Q: What does r2SCAN give for InAl3P3Sb (space group Cm)?
A: The average volume per atom is 23.9 Å3/atom.

Task: estimate the PBEsol result for Ge$_{2}$Sb$_{2}$SeTe$_{4}$(010) (space group Cm, #8) (11.8 Å thin film).
Answer: conduction band minimum below the vacuum level 4.09 eV

Task: estimate the PBEsol result for C$_{4}$P$_{2}$Sn$_{2}$Ti$_{7}$W (space group P3m1, #156) (middle pair).
Answer: DOS within ~0.4 eV of E$_{F}$ 0.393 states/eV per atom and E$_{int}$ of the pair (< 0 for attraction) -0.106 eV

Q: What does HSE06 give for Al$_{4}$AsInP$_{4}$(11$\bar{2}$0) (space group R3m, #160) (5.9 Å thin film)?
A: The conduction band minimum below the vacuum level is 4.81 eV.

Q: What does PBEsol give for a substitutional lanthanum impurity at the yttrium site ($\mathrm{La_{Y}}$) (site 2 of 4) in Ba$_{3}$Y$_{4}$O$_{9}$ (barium yttrium oxide) (space group R3, #146) (1/8 substitution)?
A: The cell parameter a is 6.084 Å, the unit-cell parameter c is 25.44 Å, the ⟨d⟩ from the doped site to its 6 NNs is 2.427 Å and the change in average atomic volume is 1.799 %.

Task: estimate the PBEsol result for B2 AlDy(110) (10.1 Å thin film) (remark: doubtful: the run may have ended in a false, metastable or unconverged electronic or spin state).
Answer: net spin moment 2.39 μB per atom

Q: What does r2SCAN+rVV10 give for a substitutional bromine impurity at the iodine site ($\mathrm{Br_{I}}$) in I$_{2}$OSr$_{2}$ (space group Ibam, #72) (1/12 substitution) (remark: doubtful: it includes the strain energy of another functional's geometry)?
A: The substitution energy is -0.49 eV.

Task: estimate the r2SCAN result for Ag$_{7}$In$_{2}$Sn intermetallic (space group Cm, #8).
Answer: average distance d$_{avg}$ from Sn to the 12 nearest atoms 3.018 Å and average distance d$_{avg}$ from In to the 12 nearest atoms 2.992 Å

Q: What does PBEsol give for a substitutional gallium impurity at the arsenic site ($\mathrm{Ga_{As}}$) in Pt$_{5}$NiAs (platinum nickel arsenide) (space group Pmmm, #47) (1/4 substitution)?
A: The substitution energy is -0.48 eV.

Q: What does HSE06 give for a neutral Au vacancy (site 1 of 5) in BaCaAu10 (space group Pmmm) (24-atom cell)?
A: The DOS within ~0.4 eV of E$_{F}$ is 0.289 states/eV per atom.

Task: estimate the r2SCAN result for a neutral lead monovacancy ($\mathrm{V_{Pb}}$) (site 3 of 3) in Pb$_{6}$SnS$_{7}$ (lead tin sulfide) (space group Immm, #71) (28-atom supercell).
Answer: average nearest-neighbor outward relaxation at the defect site 0.100 Å and max. displacement of host atoms 0.333 Å

Q: What does rMS-RPBEl give for C$_{2}$Mo$_{5}$N$_{6}$Ta$_{6}$V (space group Cm, #8) (short dopant–dopant distance)?
A: The DOS within ~0.4 eV of E$_{F}$ is 0.444 states/eV per atom.

Q: What does r2SCAN+D3(BJ)-ATM give for the (11-20) surface of MgTi4InN2 (space group P-6m2) (7.6 Å film)?
A: The DOS within ~0.2 eV of E$_{F}$ is 0.711 states/eV per atom.

Q: What does PET-OMat-S (machine-learned potential) give for the (11$\bar{2}$0) surface plane of RhNiCu$_{2}$ intermetallic (space group R$\bar{3}$m, #166) (7.7 Å thin film)?
A: The surface energy σ is 1.99 J/m2.

Task: estimate the rev-vdW-DF2 result for a substitutional zinc impurity at the silicon site ($\mathrm{Zn_{Si}}$) in BiSc$_{5}$Si$_{2}$ (space group Fmmm, #69) (1/8 substitution).
Answer: DOS within ~0.4 eV of E$_{F}$ 1.153 states/eV per atom

Task: estimate the PBEsol result for BaCINO(001) (space group Pnma, #62) (17.7 Å thin film).
Answer: conduction band minimum below the vacuum level 1.53 eV

Q: What does LDA give for the (001) surface of Mg5Ga2 (space group C2/c) (11.3 Å film)?
A: The DOS within ~0.2 eV of E$_{F}$ is 0.402 states/eV per atom.

Task: estimate the PBEsol result for Ba$_{3}$CaSn$_{2}$Sb$_{4}$ (barium calcium tin antimonide) (space group C2, #5).
Answer: DOS within ~0.4 eV of E$_{F}$ 0.447 states/eV per atom and excess enthalpy over a mechanical mixture of Immm Ba$_{2}$SnSb$_{2}$ and Immm Ca$_{2}$SnSb$_{2}$ 21.36 meV/atom

Task: estimate the HSEsol result for a neutral sulfur monovacancy ($\mathrm{V_{S}}$) (next to 1 Hf and 2 Zr) in a sheet of HfS$_{3}$Se$_{3}$Zr$_{2}$ (27-atom supercell).
Answer: E$_{vac}$ − E$_{VBM}$ 4.98 eV

Task: estimate the r2SCAN result for Ru$_{3}$Ir$_{2}$NiAl$_{2}$ intermetallic (space group P4/mmm, #123).
Answer: DOS within ~0.2 eV of E$_{F}$ 0.681 states/eV per atom

Task: estimate the PBEsol result for the (001) surface plane of Co$_{2}$SnGe (cobalt tin germanide) (space group P2$_{1}$/c, #14) (10.7 Å thin film).
Answer: DOS within ~0.2 eV of E$_{F}$ 0.860 states/eV per atom, spin polarisation near the Fermi level -20.99 % and maximum local spin moment 1.076 μB

Task: estimate the SCAN result for CrInO$_{8}$ScW (space group P3m1, #156) (remark: doubtful: it includes the strain energy of another functional's geometry).
Answer: formation energy per atom -2.29 eV atom⁻¹

Experimentally, undoped CuInS2 (chalcopyrite, I-42d) has a band gap of 1.53 eV (single crystal, 300 K, spectroscopic ellipsometry).
Task: estimate the PBEsol result for a substitutional selenium impurity at the copper site ($\mathrm{Se_{Cu}}$) in chalcopyrite CuInS$_{2}$ (space group I$\bar{4}$2d, #122) (1/8 substitution).
Answer: calculated largest energy gap near the Fermi level 0.266 eV and calculated HOMO-LUMO energy gap ΔE$_{HL}$ 0.000 eV

Q: What does HSE06 give for the (001) surface plane of Hf$_{2}$TaGe$_{6}$ (hafnium tantalum germanide) (space group C222, #21) (6.9 Å thin film) (remark: doubtful: it includes the strain energy of another functional's geometry)?
A: The surface energy σ is 1.78 J/m2.